DFT results

crystal  symmetry  case  measured  functional  remark  result
K₂SrZn₂Se₃S  P1̄  -  -  r2SCANh  doubtful: it includes the strain energy of another functional's geometry  relative energy vs. Cm ordering -10.59 meV atom⁻¹
CsKMgPb  P21/m  -  -  SCAN  doubtful: the gap is so narrow that the bands may be crossed or inverted  calculated energy gap 0.1 eV
CaSeO₃  P2₁/c  under biaxial strain of -1.5% in the (010) plane  -  r2SCANh  -  calculated direct band gap 5.869 eV
Ti₃Co₃GeSi₂  P6̄  uniaxially strained by +1.5% along [0001]  -  WC  -  N(E) within ~0.2 eV of EF 0.715 states/eV per atom
SnSe  P21/m  -  SnSe (Fm-3m): volume 27.27 Å³/atom (diffraction)  rVV10  -  volume 28 Å³/atom
SnAsTe3  P21/m  -  -  rev-vdW-DF2  -  heat of formation -0.1 eV/atom
C₄H₉NO₄Se  Pc  under biaxial strain of -0.8% in the (001) plane  -  r2SCAN+D3(BJ)  -  hole conductivity effective mass (directional harmonic mean) 2.172 m_0; ΔE vs. the undeformed cell 0.087 meV atom⁻¹; average in-plane normal stress (+ tensile, − compressive) -0.182 GPa
Fe4PtPd  F-43m  spins tetrahedral  -  DFT-PBEsol  -  calculated energy gap 0.0 eV